We ran WC on F6InKRb2 (Fm-3m) and found that its mean atomic volume is 19.2 A^3/atom. Experiment gives F6InKRb2 (Fm-3m) a volume of 18.78 Å³/atom (298 K, diffraction).
We ran MACE-MPA-0 (machine-learned potential) on ordered Hf0.5Ti0.5O2 (P-4m2) (at 6 GPa) and found that its mean atomic volume is 10.3 A^3/atom.
We ran DFT-PBE on Hf2O6PbSr (P4/mmm) and found that its mean atomic volume is 14.2 A^3/atom.
When AsIn4N3 (Amm2) (+1% biaxial strain in the (010) plane) is calculated with PET-OMAD-S (machine-learned potential), the mean atomic volume is 18.5 A^3/atom.